Simulation summary

compound; symmetry; system; observed; functional; calculated band gap [eV]
HfTaNi4Si4; No. 65; at 5 GPa; -; HSE06 hybrid DFT; 0.00
SiC; No. 187; +0.5% [11-20] uniaxial strain; unstrained SiC (4H polytype, P63mc): band gap = 3.26 eV; r2SCAN+rVV10; 2.05
MgZn3S3Se; No. 156; same cell size and shape as CdZn3S3Se; -; DFT-LDA; 1.43
ZnSi; R-3m; on the lattice of ZnAl; -; HSE06 hybrid DFT; 0.00
GeSiC2; No. 187; at 3 GPa; -; r2SCANh; 2.07
TiRu5; No. 38; -; -; DFT (PBEsol); 0.00
delafossite ScCuO2; No. 166; +0.5% (11-20) biaxial strain; unstrained ScCuO2 (3-layer polytype, R-3m): optical gap = 3.88 eV (powder, UV-vis absorption spectra); r2SCAN0; 4.61
chalcopyrite AgGaSe2; I-42d; +1.6% uniaxial strain along [110]; unstrained AgGaSe2 (I-42d): band gap = 1.83 eV (direct); HSE06 hybrid DFT; 1.39
Cu2C4N2H4IBr; No. 1; -; -; BEEF-vdW; 0.82
TaPt; No. 129; -3% (100) biaxial strain; unstrained TaPt (phase not stated): band gap = 0 eV (a metal, no gap); MS-B86bl; 0.00
Zn2SiO4; No. 122; -; Zn2SiO4 (willemite, R-3): band gap = 5.4 eV; DFT-LDA; 2.76
In2Te5; I4/m; -; -; r2SCAN meta-GGA; 1.35